Simulation summary

Crystal; Space group; Case; Method; Remark; Result; measured
MgCdSn₈Se₁₀; P3m1; -; MACE-MPA-0 (machine-learned potential); -; enthalpy of formation -0.40 eV per atom; -
Y₅Si₃C; P6₃/mcm; +2.4% uniaxial strain along [1-100]; MACE-MPA-0 (machine-learned potential); -; mean atomic volume 22.3 Å³/atom; -
hcp Mg; P6₃/mmc; -3.6% biaxial strain in the (11-20) plane, other dimensions held; DFT-PBEsol; -; minimum optical phonon frequency ω_min at the Γ point (imaginary modes negative) 134.8 1/cm; -
Cu₂In; P6₃/mmc; on the lattice of Au2In; DFT-PBE; -; "mean nearest-neighbour distance 2.833 angstrom; average distance from the Cu site to its first coordination shell 3.070 angstrom"; -
ZnScGaO4; R3m; -; DFT-PBEsol; -; calculated Eg^dir 2.350 eV; -
CoFe; R3̄m; started as CuPt type; PET-OMat-S (machine-learned potential); -; mean atomic volume 11.3 Å³/atom; CoFe (Pm-3m): volume 11.66 Å³/atom (diffraction)
Zr₂TaCo₂Si₃; Cmc2₁; -0.8% biaxial strain in the (001) plane; DFT-PBEsol; -; "DOS within ~0.4 eV of EF 0.644 states/eV per atom; E_strain 2.275 meV/atom; mean in-plane normal stress in the tension-positive convention -3.208 GPa"; -
AgCu2Sn; Pm; +1.2% uniaxial strain along [001]; DFT-PBE; doubtful; E_strain 0.152 meV/atom; -